Computed values

Al<sub>4</sub>As<sub>2</sub>CdP<sub>2</sub>S in Pm ((001) plane strained biaxially by +0.75%) was studied in r2SCAN, where its volume per atom equals 22.5 A^3/atom.
CaHfN<sub>2</sub> in P4/nmm was studied in PBEsol, where its volume per atom equals 15.4 A^3/atom.
NiFe in P42/mmc (started as Pmmm) was studied in r2SCAN, where its volume per atom equals 11.2 A^3/atom. Experiment gives NiFe (P4/mmm) a volume of 11.49 Å³/atom (diffraction).
Within SevenNet-l3i5 (machine-learned potential), OsV<sub>2</sub> in P-3m1 is found to have a volume per atom of 13.6 A^3/atom.
Within SevenNet-l3i5 (machine-learned potential), CaIn<sub>2</sub>Sb in P4/mmm is found to have a volume per atom of 28.0 A^3/atom.
ordered Ga<sub>0.5</sub>Al<sub>1.5</sub>NP in P3m1 was studied in LAK, where its volume per atom equals 15.6 A^3/atom.
Within r2SCAN, C<sub>2</sub>GaGeMo<sub>4</sub> in P-6m2 (-4.5% strain applied along the [0001] axis) is found to have a volume per atom of 13.2 A^3/atom.
Within vdW-DF-C09, C22H14 in P-1 (remark: doubtful: it relaxed to a cell whose proportions differ from the given one's by over 8%) is found to have a volume per atom of 8.6 A^3/atom. In experiments on it, the volume is 9.94 Å³/atom (200 K, diffraction).
Within r2SCAN, SrPdS2O in Cmcm is found to have a volume per atom of 18.7 A^3/atom.
Within PBEsol, CrO<sub>12</sub>W<sub>3</sub> in Cm ((001) plane strained biaxially by +3%) is found to have a volume per atom of 14.1 A^3/atom.
Cs2Rb2KCuSb2 in R-3m (-2% biaxial strain in the (10-10) plane) was studied in r2SCAN, where its volume per atom equals 40.3 A^3/atom.
ordered W<sub>0.4</sub>Mo<sub>0.6</sub> in C2/m was studied in PBEsol, where its volume per atom equals 15.5 A^3/atom.
Within r2SCAN, RbCaSbBr6 in P312 is found to have a volume per atom of 39.4 A^3/atom.
Within PET-OMat-S (machine-learned potential), CoCu2Al2 in Imm2 is found to have a volume per atom of 12.7 A^3/atom.
Within HSE06, Ni5Mn2Sb in I4/mmm (remark: doubtful: the run may have ended in a false, metastable or unconverged electronic or spin state) is found to have a volume per atom of 12.9 A^3/atom.
Ag<sub>2</sub>Cs<sub>2</sub>Se<sub>4</sub>Zr in C222 was studied in SevenNet-0+D3(BJ) (machine-learned potential), where its volume per atom equals 31.2 A^3/atom.